Simulation summary

Within DFT (r2SCAN), GdAg15Al7[BO3(OH)](BO4)7 [P1] is found to have a shear modulus of 44 GPa and a Young's modulus of 118 GPa.
MoNiPd [Pmmn] was studied in DFT (r2SCAN), where its density equals 10.74 g/cm³, its energy above competing phases equals 29 meV/atom, its cohesive energy equals 4.83 eV/atom and its states at Fermi level equals 0.65 per eV per atom.
Within DFT (r2SCAN), the (110) face of LiAg23RuSb7O32 [C2] (remark: may be polar) is found to have a surface energy of 0.68 J/m2.
As measured, Hg4CdTe5 (alloy, F-43m) has a band gap of 0.15 eV (295 K, standard empirical value). Within r2SCAN+rVV10, Hg4CdTe5 [Ima2] is found to have a calculated band gap of 0.86 eV.
The (100) face of Ti4ON3 [Pm-3m] was studied in RPBE, where its adsorption energy of H by RPBE equals 0.08 eV.
Within DFT (r2SCAN), CoSi4 [I4_1/amd] is found to have a calculated band gap of 0.00 eV.
Within r2SCAN+U, K6Fe6SnSi17O48 [P1] is found to have a largest atomic moment of 3.85 μB, a magnetisation of 0.00 T and a lead of parallel spins over the best other order of -6 meV per magnetic atom.
Within DFT (r2SCAN), the (103) face of MnNi2CdSb2 [I-42d] is found to have a work function of 4.40 eV.
Within hybrid DFT (HSE06), CdIn3GeN5 [P222_1] is found to have a calculated least direct gap of 0.88 eV and a calculated band gap with spin-orbit coupling of 0.87 eV.
Ca3ReN3 [P6_3/m] was studied in DFT (r2SCAN), where its volume equals 17.1 Å³/atom.
Within DFT-PBEsol, the (0001) face of Zr11C10O2 [P-3m1] is found to have a work function of 5.27 eV.
Within r2SCAN with the RPA's correction, a neutral Vac_Re center in Re3B4 [P6_3/mmc] is found to have an energy of a vacancy of the least electronegative element with the RPA's correction of 5.26 eV.